Relaxed structures from a DFT study of H on O's site in ZrO2 (Pca21)

They can include metastable forms and reference structures, such as a clean host or a free molecule. Learned potentials proposed many of the starting structures, and made any amorphous part.

A periodic cell (HO63Zr32, charge -3), relaxed in r2SCAN with forces of up to 0.11 eV/Å left:
96
Lattice="10.5722 0 0 5.2861 -10.1442 0 5.2861 0 -10.1948" pbc="T T T"
Zr 16.001 -8.911 -10.165
Zr 16 -3.908 -10.183
Zr 8.079 -1.188 -10.189
Zr 10.728 -8.929 -10.138
Zr 18.699 -6.246 -10.147
Zr 13.324 -1.24 -10.107
O 11.97 -5.225 -9.032
O 14.66 -9.986 -8.912
O 19.942 -9.953 -8.884
O 17.286 -5.242 -8.926
O 14.629 -4.938 -8.927
O 9.358 -4.803 -8.905
O 6.718 -0.185 -8.899
O 12.023 -0.093 -8.894
O 11.338 -2.708 -8.591
O 14.002 -7.378 -8.529
O 11.326 -7.933 -8.351
O 16.6 -7.897 -8.371
O 8.62 -2.177 -8.36
O 8.68 -7.225 -8.349
O 5.987 -2.894 -8.347
O 13.908 -2.182 -8.316
Zr 7.786 -3.899 -7.655
Zr 10.42 -1.188 -7.655
Zr 13.032 -8.939 -7.642
Zr 18.377 -8.899 -7.649
Zr 15.647 -6.243 -7.63
Zr 5.095 -1.209 -7.628
Zr 10.582 -6.081 -7.492
Zr 12.914 -3.979 -7.538
H 12.602 -5.982 -6.997
O 14.434 -9.925 -6.358
O 6.521 -5.276 -6.385
O 6.506 -0.219 -6.358
O 11.796 -0.199 -6.356
O 9.148 -9.927 -6.346
O 9.118 -4.906 -6.343
O 14.509 -4.772 -6.326
O 15.147 -7.267 -5.852
O 9.828 -2.16 -5.864
O 7.224 -7.972 -5.81
O 7.216 -2.889 -5.811
O 12.487 -2.89 -5.767
O 4.59 -2.132 -5.768
O 12.512 -8.033 -5.749
O 9.908 -7.236 -5.726
Zr 10.728 -3.917 -5.16
Zr 10.737 -8.972 -5.082
Zr 16.005 -8.978 -5.107
Zr 8.08 -6.265 -5.104
Zr 13.352 -6.24 -5.147
Zr 5.443 -3.89 -5.118
Zr 8.097 -1.175 -5.109
Zr 13.367 -1.181 -5.09
O 6.669 -5.264 -3.857
O 11.956 -5.244 -3.853
O 9.334 -9.95 -3.795
O 14.633 -9.954 -3.799
O 9.297 -4.899 -3.82
O 14.609 -4.872 -3.804
O 6.705 -0.196 -3.79
O 11.977 -0.187 -3.803
O 5.974 -7.944 -3.297
O 8.602 -7.264 -3.259
O 5.971 -2.878 -3.277
O 8.634 -2.194 -3.288
O 11.254 -7.973 -3.229
O 13.891 -7.27 -3.236
O 11.279 -2.861 -3.199
O 3.33 -2.173 -3.25
Zr 5.077 -6.259 -2.573
Zr 10.399 -6.242 -2.584
Zr 7.748 -3.898 -2.596
Zr 13.011 -3.889 -2.565
Zr 7.739 -8.957 -2.541
Zr 13.041 -8.959 -2.507
Zr 5.109 -1.177 -2.536
Zr 10.377 -1.195 -2.512
O 9.102 -9.947 -1.254
O 6.495 -5.265 -1.335
O 11.774 -5.26 -1.28
O 3.845 -4.886 -1.265
O 9.136 -4.862 -1.279
O 14.377 -9.985 -1.222
O 1.179 -0.175 -1.242
O 6.442 -0.17 -1.227
O 9.866 -7.253 -0.788
O 7.212 -2.867 -0.818
O 4.539 -2.188 -0.754
O 7.198 -7.945 -0.744
O 12.513 -7.936 -0.686
O 4.575 -7.27 -0.739
O 1.92 -2.888 -0.692
O 9.849 -2.193 -0.676
Zr 8.086 -6.243 -0.023
Zr 5.449 -3.886 -0.042

A periodic cell (HO63Zr32, charge -3, atomic moments summing to 1.4 μB), relaxed in r2SCAN with forces of up to 0.11 eV/Å left:
96
Lattice="10.5722 0 0 5.2861 -10.1442 0 5.2861 0 -10.1948" pbc="T T T"
Zr 10.737 -8.94 -10.152
Zr 16.013 -8.924 -10.171
Zr 18.691 -6.242 -10.166
Zr 16.007 -3.905 -10.189
Zr 8.09 -1.189 -10.193
Zr 13.344 -1.228 -10.13
O 14.664 -9.979 -8.912
O 19.942 -9.947 -8.893
O 11.986 -5.257 -8.942
O 17.285 -5.245 -8.926
O 14.638 -4.926 -8.94
O 9.349 -4.791 -8.922
O 6.72 -0.194 -8.91
O 12.032 -0.1 -8.906
O 11.348 -2.707 -8.6
O 13.967 -7.336 -8.475
O 11.311 -7.954 -8.359
O 16.587 -7.907 -8.372
O 8.665 -7.216 -8.353
O 5.993 -2.887 -8.361
O 8.63 -2.175 -8.367
O 13.935 -2.182 -8.352
Zr 18.368 -8.905 -7.651
Zr 7.782 -3.895 -7.658
Zr 13.029 -8.941 -7.644
Zr 15.658 -6.229 -7.634
Zr 12.947 -3.933 -7.559
Zr 5.107 -1.198 -7.634
Zr 10.423 -1.193 -7.643
Zr 10.491 -6.12 -7.539
O 9.154 -9.926 -6.358
O 14.442 -9.921 -6.355
H 12.017 -5.358 -6.372
O 6.524 -5.271 -6.378
O 6.523 -0.212 -6.363
O 11.795 -0.172 -6.37
O 9.083 -4.89 -6.346
O 14.532 -4.769 -6.341
O 9.84 -2.178 -5.865
O 7.221 -7.965 -5.81
O 12.495 -7.984 -5.799
O 15.174 -7.261 -5.841
O 7.214 -2.878 -5.82
O 12.49 -2.823 -5.835
O 4.596 -2.132 -5.782
O 9.87 -7.252 -5.736
Zr 10.778 -3.981 -5.225
Zr 10.757 -8.96 -5.092
Zr 16.015 -8.971 -5.102
Zr 8.08 -6.26 -5.099
Zr 13.426 -6.236 -5.13
Zr 5.457 -3.883 -5.118
Zr 8.116 -1.184 -5.112
Zr 13.378 -1.162 -5.099
O 14.645 -9.961 -3.804
O 9.345 -9.943 -3.8
O 6.671 -5.268 -3.836
O 11.957 -5.294 -3.845
O 9.306 -4.894 -3.828
O 14.623 -4.865 -3.803
O 6.716 -0.202 -3.8
O 11.991 -0.184 -3.811
O 5.988 -7.95 -3.279
O 5.988 -2.878 -3.274
O 3.345 -2.182 -3.272
O 8.641 -2.192 -3.283
O 11.268 -7.977 -3.236
O 8.61 -7.262 -3.249
O 13.93 -7.285 -3.236
O 11.3 -2.87 -3.248
Zr 5.096 -6.257 -2.558
Zr 10.403 -6.236 -2.589
Zr 7.77 -3.9 -2.594
Zr 13.018 -3.889 -2.577
Zr 5.12 -1.179 -2.55
Zr 7.754 -8.959 -2.539
Zr 13.049 -8.966 -2.519
Zr 10.4 -1.209 -2.534
O 9.123 -9.953 -1.256
O 6.51 -5.27 -1.294
O 11.783 -5.258 -1.279
O 3.852 -4.89 -1.274
O 9.148 -4.868 -1.282
O 1.197 -0.184 -1.255
O 14.398 -9.98 -1.235
O 6.461 -0.176 -1.24
O 9.871 -7.253 -0.763
O 7.232 -2.872 -0.809
O 4.552 -2.2 -0.765
O 7.214 -7.954 -0.731
O 12.52 -7.939 -0.697
O 4.584 -7.263 -0.725
O 1.932 -2.887 -0.713
O 9.865 -2.195 -0.703
Zr 8.095 -6.246 -0.011
Zr 5.463 -3.88 -0.033

A periodic cell (HO63Zr32, charge -2, atomic moments summing to 0.7 μB), relaxed in r2SCAN with forces of up to 0.12 eV/Å left:
96
Lattice="10.5722 0 0 5.2861 -10.1442 0 5.2861 0 -10.1948" pbc="T T T"
Zr 16.004 -8.922 -10.18
Zr 18.692 -6.248 -10.159
Zr 8.075 -1.188 -10.193
Zr 10.731 -8.935 -10.147
Zr 13.34 -1.222 -10.13
O 11.968 -5.224 -8.99
O 14.651 -9.97 -8.921
O 19.935 -9.954 -8.891
O 17.28 -5.246 -8.931
O 14.629 -4.923 -8.921
O 9.354 -4.816 -8.903
O 6.713 -0.184 -8.903
O 12.014 -0.111 -8.905
O 13.984 -7.346 -8.488
O 11.311 -2.753 -8.52
O 16.593 -7.908 -8.372
O 5.984 -2.891 -8.358
O 8.617 -2.173 -8.362
O 11.313 -7.938 -8.347
O 8.675 -7.223 -8.342
O 13.902 -2.186 -8.326
Zr 18.37 -8.91 -7.653
Zr 7.772 -3.89 -7.658
Zr 10.415 -1.171 -7.667
Zr 13.034 -8.941 -7.642
Zr 15.668 -6.24 -7.646
Zr 12.943 -3.96 -7.551
Zr 5.097 -1.205 -7.635
Zr 10.53 -6.117 -7.531
H 12.504 -5.946 -6.91
O 9.15 -9.925 -6.352
O 14.437 -9.928 -6.365
O 6.515 -5.268 -6.383
O 6.501 -0.218 -6.36
O 11.8 -0.197 -6.363
O 9.118 -4.882 -6.341
O 14.492 -4.794 -6.322
O 9.839 -2.151 -5.86
O 7.235 -7.966 -5.811
O 15.161 -7.266 -5.85
O 7.214 -2.883 -5.814
O 12.486 -2.908 -5.767
O 4.579 -2.147 -5.782
O 12.529 -8.047 -5.736
O 9.931 -7.21 -5.738
Zr 10.74 -8.97 -5.084
Zr 16.014 -8.977 -5.106
Zr 8.083 -6.259 -5.102
Zr 13.385 -6.264 -5.127
Zr 5.444 -3.888 -5.11
Zr 10.685 -3.88 -5.142
Zr 8.089 -1.167 -5.111
Zr 13.37 -1.182 -5.098
O 11.96 -5.254 -3.894
O 9.337 -9.958 -3.805
O 14.635 -9.956 -3.808
O 6.682 -5.263 -3.844
O 9.307 -4.894 -3.812
O 14.621 -4.884 -3.802
O 6.703 -0.197 -3.798
O 11.982 -0.19 -3.809
O 5.98 -7.948 -3.292
O 8.611 -7.267 -3.268
O 5.975 -2.88 -3.271
O 3.333 -2.186 -3.262
O 8.634 -2.195 -3.292
O 11.259 -7.974 -3.232
O 13.909 -7.276 -3.238
O 11.272 -2.873 -3.208
Zr 5.095 -6.259 -2.559
Zr 10.399 -6.248 -2.582
Zr 7.752 -3.891 -2.58
Zr 13.016 -3.897 -2.578
Zr 7.744 -8.958 -2.544
Zr 13.043 -8.963 -2.518
Zr 5.109 -1.18 -2.539
Zr 10.385 -1.192 -2.521
O 9.11 -9.949 -1.262
O 6.495 -5.259 -1.308
O 11.778 -5.263 -1.296
O 3.844 -4.883 -1.265
O 9.137 -4.867 -1.273
O 14.391 -9.977 -1.234
O 1.185 -0.176 -1.25
O 6.456 -0.172 -1.241
O 9.863 -7.251 -0.772
O 7.21 -2.865 -0.787
O 7.203 -7.944 -0.739
O 12.514 -7.939 -0.693
O 4.577 -7.264 -0.727
O 1.922 -2.89 -0.705
O 4.548 -2.182 -0.742
O 9.85 -2.192 -0.689
Zr 8.087 -6.244 -0.013
Zr 5.443 -3.881 -0.029
Zr 10.718 -3.904 -0.001
